First-principles data

At the SevenNet-0 (machine-learned potential) level, PtAgIr6 [P4/mmm] shows an E_f of 0.22 eV per atom.

According to DFT-PBEsol, RbCaH3 [Pm-3m] (+0.8% biaxial strain in the (001) plane) (remark: doubtful) has a m_h* (harmonic average over directions) of 1.359 mₑ.

At the DFT-r2SCAN level, lanthanum tantalum oxide (LaTaO4) [No. 88] (at 5 GPa) shows a volume of 13.6 Å³ per atom. As measured, LaTaO4 (Cmc21) at ambient pressure has a volume of 13.70 Å³/atom (diffraction).

According to DFT-HSE06, Hf2ZnAl [Pmmm] has a transverse elastic wave velocity in the polycrystal of 2.237 km/s and an elastic-constant Debye temperature T_D of 281.3 K.